Sn3Al2Ir3Ru3Ta5Li2 (C2) by r2SCAN meta-GGA => volume per atom 16 Å³/atom
Ga2Nb (I4_1/amd) by r2SCAN meta-GGA => volume per atom 16 Å³/atom
MoW3Te12O48 (P-1) by r2SCANh => volume per atom 12 Å³/atom
Sn2Pd (Cmce) by r2SCAN meta-GGA => volume per atom 22 Å³/atom [measured: Sn2Pd (I41/acd): volume = 21.37 Å³/atom (diffraction)]
MoTaTi (I4mm) by r2SCAN meta-GGA => volume per atom 17 Å³/atom
SnTiMg2O6 (R3) by r2SCAN meta-GGA => volume per atom 11 Å³/atom
La2O3 (C2/m) by r2SCAN meta-GGA => volume per atom 18 Å³/atom [measured: La2O3 (Ia-3): volume = 18.62 Å³/atom (diffraction)]
jeppeite (Ti6K2O13) by r2SCAN meta-GGA => volume per atom 13 Å³/atom [measured: volume = 12.73 Å³/atom (diffraction)]